TiMo(PO₄)₃ (Cc) by r2SCAN => largest atomic magnetic moment 0.50 μB, magnetisation μ0M 0.05 T, ferromagnetic stabilization energy relative to the lowest competing magnetic order 1 meV per magnetic atom
Co (Fm3̄m) by r2SCAN => product of bulk resistivity and electron mean free path 5.8 10⁻¹⁶ Ω m², product of bulk resistivity and mean free path along the most favourable axis 5.8 10⁻¹⁶ Ω m², resistivity scaling figure of merit ρ0 × λ (worst axis) 5.8 10⁻¹⁶ Ω m², net transport spin polarization along the majority-spin direction 36 % [experimental value: Co (P63/mmc): product of resistivity and mean free path 12.2 10⁻¹⁶ Ω m² (film, by Fuchs' model, Fuchs-Sondheimer fit of resistivity against thickness)]
TlTiSbO₆(0001) surface (P312) by r²SCAN+U+rVV10 => valence band maximum below the vacuum level 7.62 eV
ZrTaSb (Pnma) by r²SCAN, from the optical spectrum => ωp,intra 2.95 eV
GdZnGe (P6₃/mmc) by r2SCAN => calculated bandgap energy 0.00 eV
ZrCoGa (P6̄2m) by r2SCAN => modulus of rigidity (G) 73 GPa, Young modulus 187 GPa
Mg₂CoV₂O₈ (Cmce) by Boltzmann equation in r²SCAN+U => relative contribution of phonon coherences to the lattice thermal conductivity at 300 K (BTE, r2SCAN+U) 7.02 %, r2SCAN+U BTE mode-averaged phonon linewidth normalized by frequency at 300 K 1.62 %
GaGeSe (R3̄m) by HSE06 with spin-orbit coupling where it matters, averaged at 300 K, over all directions => HSE06 mean hole effective mass mh* 0.32 m0